Crystal  Space group  System  Method  Remark  Result  expt.
In2GaAlP3Sb  Cm  (001) biaxial strain, ε = -2%  r²SCAN  without LO-TO splitting  maximum zone-center phonon frequency (no LO-TO splitting) 397 1/cm  -
V4GaGe  P4/mmm  -  r²SCAN  -  e-ph resistivity at 300 K (I ∥ ab) 27.16 μΩ cm; phonon-induced electrical resistivity in the c direction at 300 K 89.75 μΩ cm; electron-phonon coupling strength λ 0.268; electronic mean free path at T = 300 K 4.758 nm  -
MgTiTeO6  P312  -  r2SCAN+D3(BJ)  without LO-TO splitting  maximum zone-center phonon frequency (no LO-TO splitting) 693 1/cm  -
IrCu  R-3m  -  HSE  -  Debye characteristic temperature from elastic data 350.3 K  -
Ba2SnO4  Pbam  -  MS1  doubtful: it includes the strain energy of another functional's geometry  heat of formation -2.37 eV per atom  -
MgIn3Sc4Ni2  Amm2  -  MACE-MPA-0 (machine-learned potential)  -  heat of formation -0.34 eV per atom  -
CaBi2  Cmcm  -  LDA  -  atomic volume 29.2 A^3/atom  volume = 30.82 Å³/atom (diffraction)
Ti2Pd2Au2InAl  P-4m2  -  r²SCAN  -  electronic DOS in a window of about ±0.2 eV centered on the Fermi energy 0.554 states/eV per atom  -